Computed values

rhombohedral B2 C1 La1 (R$\bar{3}$m) was studied in PBEsol, where its lowest ω$_{opt}$(Γ) (< 0 if imaginary) equals 125.6 1/cm.

Within SevenNet-l3i5 (machine-learned potential), HfCr3Al2C2 (P3m1) is found to have a volume of 12.7 A^3/atom.

Within HSE06, tetragonal C1 Ga2 Y4 (I4/mmm) is found to have a polycrystalline shear modulus in the Voigt-Reuss-Hill approximation of 32.52 GPa, a Hill-averaged Young's modulus of 84.16 GPa, an elastic stiffness c11 of 156.0 GPa, an elastic stiffness c12 of 8.40 GPa, an elastic stiffness c13 of 42.80 GPa and an elastic stiffness c33 of 112.7 GPa.

Within EAM (force field), Au4AgCuAl2 (R-3m) (remark: without LO-TO splitting) is found to have a top zone-centre optical mode of 221 1/cm.

Within HSE06, monoclinic Cu1 La3 O6 (P2/m) is found to have a theoretical band gap E$_{g}$ of 2.14 eV.

trigonal F6 Li1 Rb1 Si1 (P312) was studied in PET-MAD-S 1.6 (machine-learned potential), where its elastic stiffness c44 equals 17.66 GPa, its Poisson's ratio (Voigt–Reuss–Hill average) equals 0.288, its longitudinal wave velocity of the polycrystalline aggregate equals 4.340 km s⁻¹, its polycrystalline transverse sound velocity equals 2.369 km s⁻¹ and its Debye temperature (elastic) equals 322.4 K.

Within PET-MAD-S 1.6 (machine-learned potential), trigonal Al1 In3 N6 Sc2 (P3m1) (remark: without LO-TO splitting) is found to have a top zone-centre optical mode of 660 1/cm.

Within PET-OMat-S (machine-learned potential), tetragonal Au3 Cd1 (I4/mmm) (under uniaxial strain of -2% in the [110] direction) is found to have a strain-induced change in total energy of 1.548 meV per atom and a uniaxial stress (tension positive) of -1.427 GPa.

Within PBEsol, Ni2Cu4Al (R3m) (-2.4% biaxial strain in the (0001) plane, other dimensions held) is found to have a DOS near E$_{F}$ (about ±0.2 eV) of 0.603 states/eV per atom and a half-trace of the in-plane stress tensor (compression negative) of -10.97 GPa.

Within HSE06, YbPd2 (Fd-3m) (remark: 4f levels left out) is found to have a theoretical band gap E$_{g}$ of 0.00 eV.

monoclinic C$_{12}$H$_{12}$S$_{4}$ (P2$_{1}$/c) (at 3 gigapascals) was studied in TASK, where its hole conductivity effective mass (directional harmonic mean) equals 0.673 mₑ.

orthorhombic Ag3 I6 Rb1 (Cmmm) was studied in r2SCAN, where its volume equals 38.0 A^3/atom.

Within BEEF-vdW, orthorhombic Ga2 In1 La1 Pd1 (Imm2) is found to have a formation energy of -0.63 eV atom⁻¹.

Within HSE06+BSE, tetragonal Ge1 O4 Ti1 (I$\bar{4}$) is found to have an E$_{b}$^exc of the direct-exciton ground state of 2.226 eV, an energy of the first bright exciton of 4.376 eV and a refractive index at 589 nm including excitonic effects of 1.735.

monoclinic C$_{5}$H$_{4}$O$_{3}$ (P2$_{1}$/c) (at 8 gigapascals) was studied in HSE06+D3, where its volume equals 7.6 A^3/atom. Experiment gives C5H4O3 (P21/c) at ambient pressure a volume of 10.32 Å³/atom (293 K, diffraction).

Ba2BiSbO6 (Cm) was studied in SevenNet-l3i5+D3(BJ) (machine-learned potential), where its formation energy equals -2.10 eV atom⁻¹.